Computed values

SnAu2Sb in R-3m, No. 166 / DFT (r2SCAN) / DOS within ~0.2 eV of E_F 0.450 states/eV per atom / avg. Fermi velocity v_F 10.34 10⁵ m/s
BaAuO4 in P-1 / DFT (PBEsol) (remark: doubtful: it relaxed to a cell whose proportions differ from the given one's by over 8%) / lowest optical phonon frequency at Γ (imaginary shown as negative) 58.38 cm⁻¹ / ⟨ε_∞⟩ 6.218 / mean long-wavelength refractive index 2.494
CAsO3 in R-3m / HSE06+D3 / cell volume per atom 12 Å^3/atom
CdNa2STe in P3m1, No. 156, +1.12% shear strain between [1-100] and [0001] / DFT (PBEsol) / strain energy per atom 0.146 meV/atom / σ_shear 0.163 GPa
ZnCuIr2 in P4mm, No. 99 / DFT (LDA) (remark: doubtful: it relaxed to a cell whose proportions differ from the given one's by over 8%) / DOS within ~0.2 eV of E_F 0.852 states/eV per atom / avg. Fermi velocity v_F 3.337 10⁵ m/s
SnPtPd2 in P4/mmm, No. 123, -3% biaxial strain in the (001) plane / hybrid DFT (HSE06) / avg. Fermi velocity v_F 3.005 10⁵ m/s / strain energy per atom 26.65 meV/atom / mean in-plane stress σ_∥ (positive = tensile) -9.287 GPa
Li3ClI2 in Imm2, No. 44 / DFT (PBEsol) / calculated min. direct gap 4.139 eV
CsNa2As in R-3m / DFT (PBEsol) / compression modulus 13 GPa
Rh6AlHf2Sc3 in Immm, No. 71, -2.4% biaxial strain in the (010) plane / DFT (PBEsol) / lowest optical phonon frequency at Γ (imaginary shown as negative) 92.82 cm⁻¹
AsOBr in P4/nmm, No. 129 / vdW-DF-cx / formation enthalpy -0.9 eV per atom
Ga2SeS in Cm / PBEsol on HSE06 bands + spin-orbit coupling / electron mobility averaged over all directions at room temperature 188.9 cm²/(V s) / Tr(μ_h)/3 at room temperature 102.6 cm²/(V s) [experiment: Ga2SeS (alloy, P63/mmc): electron mobility 80 cm²/(V s) (1.5e+12 carriers per cm³, 295 K, Hall mobility, Hall effect)]
AgCu in R-3m, on the lattice of PtCu / DFT (r2SCAN) / DOS within ~0.2 eV of E_F 0.262 states/eV per atom / avg. Fermi velocity v_F 12.98 10⁵ m/s / isotropically averaged Drude plasma energy 9.316 eV / unscreened plasma energy in the basal plane 9.401 eV / Drude ħω_p (c-axis component) 9.143 eV / (ρλ)_avg over directions 7.465 10⁻¹⁶ Ω m²
InSbS4 in C2/m / DFT (PBEsol) (remark: without LO-TO splitting) / highest Γ-point phonon frequency 334 cm⁻¹
LaC8 in P6/mmm / optB86b-vdW / formation enthalpy -0.1 eV per atom
ZrSc2N2 in R-3m, No. 166 / r2SCAN+rVV10 / DOS within ~0.2 eV of E_F 0.478 states/eV per atom
SnGe4 in Imma, +2.4% biaxial strain in the (100) plane, other dimensions held / vdW-DF-cx / calculated bandgap 0.0 eV